DFT results

formula, space group, experiment, functional, remark, computed energy band gap [eV]
zircon-type dysprosium vanadate, -, "band gap = 3.65 eV (powder, diffuse reflectance)", HSE06, 4f levels left out, 4.49
ε-zinc(II) hydroxide, -, -, HSE06, -, 4.91
Ta3Ir2Pd7, C2/m, -, r2SCAN, -, 0.00
Bi1 Ge1 Rh2, P2_1/c, -, r2SCAN, -, 0.00
S1 Se1 Tb1, P2_1/c, -, r2SCAN, 4f levels left out, 0.00
Al1 Hg1 O9 P3, P-6c2, -, DD-r2SCANH with spin-orbit coupling, -, 5.77
Au3 Br1 I2, Cmme, -, HSE06, -, 2.10
ordered ZnTe0.2Se0.8, R3m, -, HSE06, -, 1.49
Ag1 Al2 Cu1 Te4, P-4m2, -, HSE06+D3, -, 1.72
sodium hafnate, C2/m, -, HSE06, -, 6.26
spinel cadmium indium selenide, -, CdIn2Se4 (P-42m): band gap = 1.55 eV (photocurrent spectral response in a photoelectrochemical cell), r2SCAN+rVV10, -, 0.79
FeCo2Ni3P3, Amm2, -, r2SCAN, -, 0.00
KHgSbSe3, P21/c, KHgSbSe3 (orthorhombic): band gap = 1.85 eV, r2SCAN+rVV10, -, 1.24
NbS2I2, P-1, -, an optimally tuned hybrid with spin-orbit coupling, -, 2.15
antiperovskite trisodium oxybromide, -, -, r2SCAN, -, 2.61
alpha-mercurous molybdate, -, -, HSE06, -, 2.47
I6 Mg2 Pb1, P-31m, -, r2SCAN+rVV10, -, 3.43
B4 Fe1 U1, Cmmm, -, r2SCAN, -, 0.00
Cs3 F2 O6 Tl1 V2, P-3m1, -, HSE06, -, 4.75
rock-salt RbCl, Fm-3m, band gap = 8.2 eV (NaCl type), DD-r2SCANH with spin-orbit coupling, -, 8.67
yttrium oxytungstate, I-42m, -, r2SCAN, -, 3.42
Ba1 H1 Na1 O1, P4/mmm, -, HSE06, -, 3.42
rock-salt zinc(II) oxide, Fm-3m, ZnO (phase not stated): band gap = 3.4 eV (Zn-excess phosphor), PBE0, -, 3.42
Al4 Au1 Ge2 La1, R-3m, -, r2SCAN, -, 0.00
Pb2Bi2O2S3, C2/m, -, HSE06, -, 1.56
F1 O1 Pb1, P2/c, -, DD-r2SCANH with spin-orbit coupling, -, 2.81
Au2 Hf4 K1 Os3, P4/mmm, -, r2SCAN, -, 0.00
Be1 Cu2 S2, P4_12_12, -, HSE06, -, 2.07
Al4 Th1, Imma, -, BEEF-vdW, -, 0.00
Cs1 O3 Sb1, R-3, -, HSE06+D3, -, 4.57
Ba4 F1 N3 Zn1, I4mm, -, HSE06, -, 0.96
Al1 Li7 O10 Ta2, C2, -, r2SCAN, -, 4.21